Computed values

Na-site K (K<sub>Na</sub>) in B1 H3 Na1 [P-1] (sublattice concentration 1/12) was studied in r²SCAN, where its lattice constant a equals 4.475 Å, its lattice constant b equals 4.855 Å, its lattice constant c equals 5.549 Å, its mean distance from the doped site to its 5 nearest neighbours equals 2.541 Å and its change in volume per atom equals 3.093 %.

Within GGA-PBEsol, a thin film exposing the (100) face of Al1 Cu8 (~8 Å slab cut parallel to {110} of the cubic parent structure, with Co occupying the outermost Cu sites) is found to have a density of states within about 0.2 eV of the Fermi level of 1.129 states/eV per atom, a spin polarisation near the Fermi level of -68.50 % and a largest spin moment on one atom of 1.736 μB.

Nb-site Sn (Sn<sub>Nb</sub>) in WC-type niobium nitride (sublattice concentration 1/18) was studied in HSE, where its substitution energy equals 5.8 eV.

Within TASK, the Cl1 Cs1 F2(100) surface [C2/m] (t<sub>film</sub> = 12.5 Å) is found to have an electron affinity of 2.6 eV.

A neutral missing S atom (V<sub>S</sub>) (site 1 of 4) in Ga3 In1 S4 [R3m] (pure-element reservoirs, 32-atom supercell) was studied in r²SCAN (remark: doubtful: it includes the strain energy of another functional's geometry), where its formation energy equals 3.4 eV.

Within r²SCANh, S-site Bi (Bi<sub>S</sub>) (site 1 of 2) in Hg1 S2 Sn1 [P3m1] (sublattice concentration 1/18) (remark: doubtful) is found to have a net spin moment of the cell of 1 μB.

Ir substituting for Ni in Ba3NiO4 [R-3c] (1 in 4) was studied in r²SCAN, where its net spin moment of the cell equals 7 μB.

Within GGA-PBEsol, a neutral interstitial Cu atom (Cu<sub>i</sub>) in F1 Nd1 Se1 [P4/nmm] (24-atom supercell) is found to have a theoretical gap between filled and empty levels of 0.000 eV.

Within SevenNet-l3i5 (machine-learned potential), Mo3 Ti4 [R-3m] is found to have a formation energy of -0.2 eV/atom.

Within HSE, V substituting for Te (site 4 of 5) in Ga7Te10 [R32] (1 in 20) is found to have a lattice constant a of 14.37 Å, a lattice constant c of 17.59 Å, a mean distance from the doped site to its 3 nearest neighbours of 2.747 Å and a change in volume per atom of -5.171 %.

The (110) surface of SrAg3Ga2 [C2/m] (8.2 Å film) was studied in GGA-PBEsol, where its work function equals 3.4 eV.

the Au1 Co1 K2 O4(010) surface [Amm2] (t<sub>film</sub> = 6.6 Å) was studied in HISS, where its theoretical band gap equals 3.6 eV.

Within r²SCAN, Al7 Ca2 Ga1 [C222] is found to have a formation energy of -0.2 eV/atom.

Within r²SCAN, Ca-site Ba (Ba<sub>Ca</sub>) in orthorhombic calcium fluoride (sublattice concentration 1/8) is found to have a lattice constant a of 6.050 Å, a lattice constant b of 3.655 Å, a lattice constant c of 7.084 Å, a mean distance from the doped site to its 7 nearest neighbours of 2.579 Å and a change in volume per atom of 6.397 %.

Within DFT-LDA, the Al1 Au2(001) surface [Pnma] (t<sub>film</sub> = 13.3 Å) (remark: doubtful: it includes the strain energy of another functional's geometry) is found to have a surface energy of 1.6 J/m2.

Within AM05, the Nb1 Sb1 Si1(100) surface [P4/nmm] (t<sub>film</sub> = 3.6 Å) (remark: doubtful: it includes the strain energy of another functional's geometry) is found to have a surface energy of 1.8 J/m2.

Within r²SCAN+SOC, the Al1 Ru2 Ta3(110) surface [P4/mmm] (t<sub>film</sub> = 8.4 Å) (remark: doubtful: it includes the strain energy of another functional's geometry) is found to have a surface energy of 2.3 J/m2.

N-site O (O<sub>N</sub>) (site 2 of 2) in Cd1 N2 Si1 [Pna2<sub>1</sub>] (sublattice concentration 1/16) was studied in HSE (remark: doubtful: it includes the strain energy of another functional's geometry), where its substitution energy equals -1.0 eV.

Within r²SCAN, O substituting for S in Sc2InS4 [I41/amd] (1 in 16) is found to have a density of states within about 0.4 eV of the Fermi level of 0.305 states/eV per atom.

Within GGA-PBEsol, Ir1 Li5 O4 [C2/m] is found to have a lattice constant a of 4.726 Å, a lattice constant b of 9.211 Å and a lattice constant c of 4.739 Å.

Within GGA-PBEsol, a thin film exposing the (001) face of SrS (strontium sulfide) (t ≈ 15 Å, outermost Sr atoms replaced with Zn) is found to have an ionization potential of 6.5 eV.

A thin film exposing the (110) face of Al1 Mo1 Ru2 (≈8-Å-thick layer) was studied in HSE, where its theoretical band gap equals 0.0 eV.

A neutral interstitial H atom (H<sub>i</sub>) in C3 O1 Zr4 [Cmmm] (32-atom supercell) was studied in r²SCAN, where its density of states within about 0.4 eV of the Fermi level equals 0.239 states/eV per atom.

Si-site Sn (Sn<sub>Si</sub>) in hexagonal pentatitanium trisilicide (sublattice concentration 1/12) was studied in HSE, where its density of states within about 0.4 eV of the Fermi level equals 0.428 states/eV per atom.

O8 Sn1 Ti3 [P2] was studied in DSH, where its theoretical band gap equals 4.8 eV.

Within GGA-PBEsol, the (101) face of CuAlSe<sub>2</sub> (copper aluminum diselenide) [P4<sub>2</sub>/m] (t<sub>film</sub> = 12.5 Å) is found to have an ionization potential of 5.7 eV.

Within TASK, Ru substituting for Ga in zinc-blende GaN [F-43m] (1 in 16) is found to have a theoretical widest gap near the Fermi level of 1.381 eV and a theoretical gap between filled and empty levels of 0.000 eV. As measured, undoped GaN (zincblende, F-43m) has a band gap of 3.3 eV (0 K, direct).

Within HSE, neutral Si on the Ge site (Si<sub>Ge</sub>) in Ge1 Si1 Ti2 Zr2 [P4mm] (24-atom supercell) is found to have a density of states within about 0.4 eV of the Fermi level of 0.630 states/eV per atom.

A 2D form of Na<sub>2</sub>ZrCl<sub>6</sub> (sodium hexachlorozirconate) [R-3] (number of layers: 1) was studied in r²SCAN+D3(BJ)-ATM, where its formation energy equals -2.1 eV/atom.

M-type yttrium tantalate was studied in WC, where its theoretical widest gap near the Fermi level equals 4.108 eV and its theoretical gap between filled and empty levels equals 4.108 eV. In experiments on it, the optical gap is 5.0 eV (single crystal, absorption edge from Tauc plots of polarized transmittance).

Hf4 N4 Nb1 [I4/m] was studied in MACE-MPA-0 (machine-learned potential), where its elastic constant C44 equals 109.7 GPa, its Poisson's ratio (Hill average) equals 0.300, its longitudinal speed of sound in a polycrystal equals 5.648 km/s, its transverse speed of sound in a polycrystal equals 3.020 km/s and its elastic Debye temperature equals 430.7 K.

Within r²SCAN, S-site As (As<sub>S</sub>) in Mg4 S1 Te3 [Pmn2<sub>1</sub>] (sublattice concentration 1/4) is found to have a substitution energy of 3.3 eV.